We ran Stillinger-Weber (force field) on trigonal ZnS (space group P3m1) (under biaxial strain of +1% in the (10-10) plane) and found that its mean atomic volume is 19.9 Å3/atom. In experiments on unstrained ZnS (8-layer polytype, P63mc), the volume is 19.71 Å³/atom (diffraction).
When orthorhombic Sr2CaMgCl8 (space group Pmmm) is calculated with PBEsol, the mean atomic volume is 28.6 Å3/atom.
We ran PET-OMAD-S (machine-learned potential) on rhombohedral Sc4IrPt2Zn (space group R-3m) and found that its mean atomic volume is 17.1 Å3/atom.
We ran MACE-MPA-0 (machine-learned potential) on α-MoGe2 and found that its mean atomic volume is 16.2 Å3/atom. Measurements on it find a volume of 15.65 Å³/atom (diffraction).
We ran r2SCAN on trigonal V5S6 (space group P-31c) and found that its mean atomic volume is 14.3 Å3/atom.
When monoclinic ordered Cs2Zn0.5Cd0.5SbH (space group Pm) ([001] axis strained uniaxially by -1%) is calculated with PET-OMAD-S (machine-learned potential), the mean atomic volume is 35.7 Å3/atom.
When NiAs-type NbS is calculated with LDA, the mean atomic volume is 14.8 Å3/atom. In the lab, NbS (P63/mmc) shows a volume of 15.42 Å³/atom (diffraction).
When hexagonal ordered GaTe0.25Se0.75 (space group P63mc) ([1-100] axis strained uniaxially by +0.5%) is calculated with PET-OMAD-S+D3(BJ) (machine-learned potential), the mean atomic volume is 24.2 Å3/atom.
We ran PBEsol on rhombohedral BaLiZnAl (space group R3m) and found that its mean atomic volume is 25.3 Å3/atom.
We ran Stillinger-Weber (force field) on rhombohedral ordered Zn0.6Hg0.4Se (space group R3m) and found that its mean atomic volume is 24.8 Å3/atom.
When Ag2SiO3 (space group P212121) (-0.75% biaxial strain in the (001) plane) is calculated with PBEsol, the mean atomic volume is 13.1 Å3/atom. Measurements on unstrained Ag2SiO3 (P212121) find a volume of 13.35 Å³/atom (diffraction).
When Au2CoGeS4 (space group Pmn21) (spins ferromagnetic) is calculated with PBEsol, the mean atomic volume is 19.4 Å3/atom.
We ran PET-OMat-S (machine-learned potential) on cubic Zr4BN3 (space group Pm-3m) (6 GPa) and found that its mean atomic volume is 12.3 Å3/atom.
We ran r2SCAN on rhombohedral ordered CdSe0.8Te0.2 (space group R3m) (under biaxial strain of -0.5% in the (11-20) plane) and found that its mean atomic volume is 30.0 Å3/atom.
We ran MACE-MPA-0 (machine-learned potential) on cubic MoCo4Pt (space group F-43m) (under biaxial strain of +3% in the (001) plane) and found that its mean atomic volume is 12.5 Å3/atom.
We ran HSE06 on rhombohedral ordered Na0.8Li0.2I (space group R-3m) (under biaxial strain of -2% in the (11-20) plane) and found that its mean atomic volume is 32.0 Å3/atom.
When orthorhombic UFeS3 (space group Cmcm) is calculated with PBEsol, the mean atomic volume is 15.8 Å3/atom.
When Rb2MgF2I2 (space group I4/mmm) is calculated with PBEsol, the mean atomic volume is 26.0 Å3/atom.
When orthorhombic Ir4AgCu (space group Amm2) ([010] axis strained uniaxially by -2.4%) is calculated with HSE06, the mean atomic volume is 14.0 Å3/atom.
When hexagonal TaMo3Se8 (space group P-6m2) (under biaxial strain of -1.6% in the (0001) plane) is calculated with rev-vdW-DF2, the mean atomic volume is 20.4 Å3/atom.
We ran r2SCAN on monoclinic Ca2ScAgS4 (space group P2/m) ([100] axis strained uniaxially by +1.2%) and found that its mean atomic volume is 21.2 Å3/atom.
We ran r2SCAN on trigonal SnCd3STe3 (space group P3m1) and found that its mean atomic volume is 34.0 Å3/atom.
When stannite Cu2ZnSiTe4 (space group I-42m) (+1.5% uniaxial strain along [110]) is calculated with PET-MAD-S 1.6 (machine-learned potential), the mean atomic volume is 26.8 Å3/atom.
When monoclinic HfTi2PdNi3P4 (space group Pm) (under biaxial strain of +2% in the (001) plane) is calculated with PBEsol, the mean atomic volume is 14.2 Å3/atom.
We ran PBEsol on orthorhombic Zr2NiPd (space group Pmc21) and found that its mean atomic volume is 17.4 Å3/atom.
When cubic YRu (space group Pm-3m) ([111] axis strained uniaxially by -2.25%) is calculated with PBEsol, the mean atomic volume is 18.8 Å3/atom.
We ran PBEsol on orthorhombic Pd3S (space group Cmcm) ([100] axis strained uniaxially by +1.5%) and found that its mean atomic volume is 15.1 Å3/atom.
When Si5GeSb8 (space group Cc) is calculated with PBEsol, the mean atomic volume is 28.4 Å3/atom.
When hexagonal MnCrP2 (space group P63/mmc) is calculated with r2SCAN (remark: doubtful), the mean atomic volume is 12.6 Å3/atom.
We ran r2SCAN on monoclinic CoNiAlSi2 (space group P21/m) and found that its mean atomic volume is 12.3 Å3/atom.
When tetragonal Fe4O5 (space group I4/m) is calculated with PBEsol, the mean atomic volume is 11.1 Å3/atom. As measured, Fe4O5 (Cmcm) has a volume of 9.94 Å³/atom (diffraction).
When rhombohedral ordered Ba0.5Sr0.5TlI3 (space group R3) ([0001] axis strained uniaxially by +1.5%) is calculated with PBEsol, the mean atomic volume is 47.7 Å3/atom.